First-principles data

Q: What does SG4 give for monoclinic Ba4Sn2Bi5 in P2/m, #10?
A: The electronic density of states near the Fermi level (within about 0.4 eV) is 0.503 states/eV per atom.

Task: estimate the r2SCAN meta-GGA result for a neutral missing S atom (site 4 of 7) in monoclinic Mg3Pb5S7Se in Cm, #8 (48-atom cell, from the pure elements) (remark: doubtful).
Answer: E_f 3.89 eV

Task: estimate the HSE06 hybrid DFT result for tetragonal TaPd8(100) surface in I4/mmm, #139 (8.2 Å film).
Answer: electronic density of states near the Fermi level (within about 0.2 eV) 0.546 states/eV per atom

Q: What does r2SCAN meta-GGA give for monoclinic Ac2CoSnO6 in C2/m, #12 (remark: not the ground state)?
A: The lattice parameter a is 9.991 Å, the b is 5.728 Å and the lattice constant c is 5.816 Å.

Q: What does r²SCAN+D3(BJ) give for a Bi-on-Cu substitution in chalcopyrite copper indium disulfide (1 in 8)?
A: The substitution energy E_sub is 2.43 eV.

Task: estimate the MGGAC result for the (0001) surface of Au2Ga2Sb in P63/mmc (19.2 Å film).
Answer: work function Φ 4.31 eV

Q: What does r2SCAN meta-GGA give for VSiGe in P3212?
A: The formation energy is -0.26 eV per atom.

Q: What does r2SCAN meta-GGA give for rhombohedral Pd3Sn4(10-11) surface in R-3m, #166 (7.3 Å film)?
A: The mean nearest-neighbour (NN) spacing is 2.686 Å, the slab thickness between the outermost nuclei is 5.750 Å and the smallest interatomic separation is 2.639 Å.

Task: estimate the r2SCAN meta-GGA result for tetragonal BaAg2Bi2(100) surface in P4/nmm, #129 (7.4 Å film).
Answer: work function Φ 3.99 eV

Task: estimate the r2SCAN meta-GGA result for a neutral Zr interstitial in orthorhombic ZrGaAl in Pnma, #62 (24-atom cell).
Answer: largest host-atom relaxation distance 2.453 Å

Q: What does DFT (PBEsol) give for Si substituting for As in UAs in Pm-3m (1 in 16)?
A: The lattice parameter a is 3.446 Å, the average distance from the dopant site to its 8 nearest neighbors is 2.960 Å and the volume change per atom is -0.366 %.

Q: What does HSE06 hybrid DFT give for a neutral Mg-on-Zn antisite (site 1 of 2) in MgZn2Te3 in Cmc21 (24-atom cell, from the pure elements)?
A: The E_f is -0.81 eV.

Task: estimate the DFT (PBEsol) result for UWN4 in P4/mmm.
Answer: electronic density of states near the Fermi level (within about 0.4 eV) 0.419 states/eV per atom

Q: What does r2SCAN meta-GGA give for substitutional Li (site 1 of 2) in 4H-germanium (1 in 32)?
A: The calculated electronic gap between occupied and empty levels is 0.000 eV.

Task: estimate the DFT (PBEsol) result for a neutral Y vacancy (site 2 of 2) in Y2Sc2GaN5 in R3m (30-atom cell, from the pure elements) (remark: doubtful).
Answer: E_f 8.69 eV

Task: estimate the DFT (PBEsol) result for hexagonal Ru3Co(0001) surface in P63/mmc, #194 (8.3 Å film).
Answer: E_surf 2.94 J/m²

Task: estimate the rVV10 result for a 2D sheet of monoclinic HfPt3Se8 in C2/m, #12 (2 layers).
Answer: ionization potential 5.35 eV

Q: What does r2SCAN meta-GGA give for hexagonal Sc4GaC2Sb(11-20) surface in P-6m2, #187 (8.3 Å film)?
A: The E_surf is 1.39 J/m².

Q: What does PET-OMat-S (machine-learned potential) give for the (010) surface of ZrCoSi in Pnma (3.8 Å film)?
A: The E_surf is 2.17 J/m².

Task: estimate the r²SCAN+rVV10 result for a 2D sheet of rhombohedral BaBi2O4 in R-3m, #166 (3 layers).
Answer: ionization potential 4.70 eV

Task: estimate the PET-MAD-S 1.6 (machine-learned potential) result for hexagonal LuAuSi in P-6m2, #187 (remark: doubtful: it relaxed to a cell whose proportions differ from the given one's by over 8%).
Answer: volume 19.3 Å3/atom
In experiments on it, the volume is 18.79 Å³/atom (diffraction).

Q: What does AM05 give for an As-on-vanadium substitution in L10 VIr in P4/mmm, #123 (1 in 16) (remark: doubtful: it includes the strain energy of another functional's geometry)?
A: The substitution energy E_sub is 0.82 eV.

Task: estimate the optB86b-vdW result for CuAl2-type Ta2Ni in I4/mcm.
Answer: electronic density of states near the Fermi level (within about 0.4 eV) 0.941 states/eV per atom

Q: What does DFT (PBEsol) give for tetragonal CdHg2S3(100) surface in I-4m2, #119 (6.2 Å film)?
A: The electron affinity (EA) is 4.54 eV.